DFT results

| crystal | space group | system | theory | remark | result | observed |
|---|---|---|---|---|---|---|
| trigonal Pb₃Ge₂Si | P3m1 | (11-20) face, film thickness 6.8 Å | DFT-PBE | - | surface formation energy 0.4 J/m2 | - |
| monoclinic GaRu₂P | P2₁ | (100) face, film thickness 9.5 Å | DFT-PBEsol | doubtful: it includes the strain energy of another functional's geometry | surface formation energy 2.2 J/m2 | - |
| monoclinic ordered PdGe₀.₅Si₀.₅ | P2₁ | - | PET-MAD-S 1.6 (machine-learned potential) | - | average volume per atom 15 Å³ per atom | - |
| L12 Ni3Fe | Pm-3m | - | DFT (LDA) | - | mean density of states in a window of roughly ±0.2 eV centred on EF 0.824 states/eV per atom; spin polarization near the Fermi level -59.79 %; largest local magnetic moment (spin contribution) 2.798 μB | ordered moment = 2.75 μB (for Fe, neutron diffraction) |
| rhombohedral Bi₂MnTe₄ | R-3m | - | PBE+D3(BJ) | not the ground state | largest local magnetic moment (spin contribution) 4.250 μB | ordered moment = 4.04 μB (for Mn, 10 K, neutron powder diffraction) |
| monoclinic ordered MoS₀.₅Se₁.₅ | C2/m | - | rVV10 | doubtful: it includes the strain energy of another functional's geometry | E_f -0.7 eV per atom | - |
| monoclinic Ni₂Co₃ | C2/m | (001) face, film thickness 3.9 Å | DFT-PBEsol | - | total magnetic moment per atom 1.4 Bohr magnetons per atom | - |
| akimotoite (MgSiO₃) | - | (10-11) face, film thickness 3.9 Å | DFT (LDA) | - | surface formation energy 1.9 J/m2 | - |
| tetragonal Sn₃ZnO₄ | I4mm | two-dimensional (2D) nanosheet, N = 2 layers | DFT (LDA) | - | mh* (harmonic average over directions) 1.063 m0 | - |
| NaCl-type NaH | - | Al incorporated on the Na sublattice, 1/16 substitution | DFT-PBEsol | - | computed occupied-unoccupied gap 1.276 eV | - |
| rhombohedral AgMg | R-3m | neutral Ag-on-Mg antisite, 32-atom supercell | DFT-PBEsol | - | average displacement of first-nearest-neighbor atoms away from the defect site -0.030 Å; largest displacement of a host atom 0.074 Å | - |
| tetragonal RuO₂ | I4₁/amd | Sb incorporated on the Ru sublattice, 25% Sb-doped | DFT (LDA) | - | mean density of states in a window of roughly ±0.4 eV centred on EF 0.595 states/eV per atom | - |
| cubic Mo₂WTa | Fm-3m | (110) face, film thickness 6.7 Å | EAM (force field) | - | surface formation energy 2.3 J/m2 | - |
| Ti3CoPd2Ge3 | Amm2 | - | DFT-PBE | - | B0 155 GPa | - |
| AuAg2 | P-3m1 | (0001) surface, 14.5 Å film | DFT-PBEsol | doubtful: it includes the strain energy of another functional's geometry | surface formation energy 1.1 J/m2 | - |
| HfZrO4 | Pc | (010) surface, 10.1 Å film | DFT-PBEsol | - | ionisation energy 7.1 eV | - |
| rhombohedral GaInS₃ | R3c | neutral Ga vacancy, 40-atom supercell | DFT-r2SCAN | doubtful | total magnetization of the cell 3 μB | - |
| monoclinic TiSiN₂O | Cc | (010) face, film thickness 8.7 Å | DFT-r2SCAN | doubtful: it includes the strain energy of another functional's geometry | surface formation energy 1.7 J/m2 | - |
| tetragonal In₂BaSiGe | I4mm | neutral Ba-on-In antisite, 25 atoms per supercell, pure elements as reference | PW91 | doubtful: it includes the strain energy of another functional's geometry | formation energy 0.2 eV | - |
| CdSe | - | slab cut parallel to the (110) plane, ~13 Å thick | DFT (LDA) | - | electron affinity χ 5.0 eV | - |
| orthorhombic Cu₅IrMoW | Amm2 | - | DFT-r2SCAN | - | crystallographic density Dx 12.53 g/cm^3; mean NN distance 2.542 Å; unit cell dimension a 4.269 Å; b 5.325 Å; unit-cell edge length c 9.212 Å; avg. distance from Cu to its 12 NNs 2.644 Å | - |
| monoclinic NiSePS₂ | C2 | two-dimensional (2D) nanosheet, 1 ML | PBE+D3(BJ) | - | cleavage energy 0.4 J/m2 | - |
| stishovite (SiO₂) | - | (100) face, film thickness 8.4 Å | LAK | - | ionisation energy 9.2 eV | SiO2 (amorphous): ionisation energy = 9.4 eV |
| B19 PtMo | - | (001) face, film thickness 19.6 Å | MEAM (force field) | - | surface formation energy 2.1 J/m2 | - |